DFT results

With PBE+D3(BJ), we obtain for NaPBr$_{4}$ (space group Cmcm, no. 63) a crystallographic density D$_{x}$ of 3.155 g cm⁻³, an avg. NN distance r$_{NN}$ of 2.532 Å, a cell parameter a of 9.849 Å, a lattice parameter b of 7.777 Å, a unit cell dimension c of 10.27 Å and a mean P-site bond distance (CN = 4) of 2.441 Å.
In the lab, HgS (P3221) shows a C44 of 21.4 GPa (α (cinnabar), single crystal, constant electric field). With LDA, we obtain for cinnabar (mercury(II) sulfide) an elastic stiffness c44 of 23.62 GPa and a Poisson's ratio (Voigt–Reuss–Hill average) of 0.295.
With GW (G0W0 from PBE), we obtain for InGaAl4P6 (space group C222) a calculated minimum direct energy gap of 2.210 eV.
Calculations on ZrPtS$_{4}$ (space group P2/m, no. 10) (-4.5% equibiaxial strain in (100), other strain components zero) with PBE+D3(BJ) (remark: doubtful: the gap is so narrow that the bands may be inverted) yield an effective mass of electrons of 0.60 m_0.
Calculations on PbSi$_{3}$C$_{4}$ (space group P3m1, no. 156) (+0.75% uniaxial deformation along [11$\bar{2}$0]) with GFN1-xTB (tight binding) yield an E$_{strain}$ of 0.645 meV per atom and a uniaxial stress (tension positive) of 2.189 GPa.
Calculations on RuPtO$_{4}$ (space group Cmmm, no. 65) with SevenNet-0 (machine-learned potential) yield a bulk modulus B$_{0}$ of 256 GPa.
With PBEsol, we obtain for Mg$_{2}$ZnO$_{3}$ (space group I4/mmm, no. 139) ([001]–[110] shear strain: +4.5%) an ε$_{s}$ of 14.
As measured, Te (P3221) has a highest zone-centre phonon of 141.1 cm⁻¹ (hexagonal (trigonal) tellurium, Raman). With r2SCAN, we obtain for trigonal Te (space group P3221) (remark: without LO-TO splitting) an ω$_{max}$(Γ) of 142 cm-1.
Calculations on FePdPtNi (space group Pmmm, no. 47) with EAM (force field) (remark: without LO-TO splitting) yield an ω$_{max}$(Γ) of 254 cm-1.
With MACE-MPA-0 (machine-learned potential), we obtain for TiTaO$_{4}$ (space group P$\bar{4}$2$_{1}$m, no. 113) ((001) in-plane biaxial strain of -1.5%) an atomic volume of 11 Å^3/atom.
Calculations on Ru$_{4}$GeSi$_{3}$ (space group R3, no. 146) ((11$\bar{2}$0) in-plane biaxial strain of +1.2%) with PET-MAD-S 1.6+D3(BJ) (machine-learned potential) yield a lowest zone-center optical phonon frequency (negative if imaginary) of 125.2 cm-1.
With PBEsol, we obtain for Ba$_{4}$Hf$_{3}$ZrS$_{12}$ (space group P$\bar{1}$, no. 2) (-3% uniaxial deformation along [001]) an effective mass of electrons of 0.29 m_0.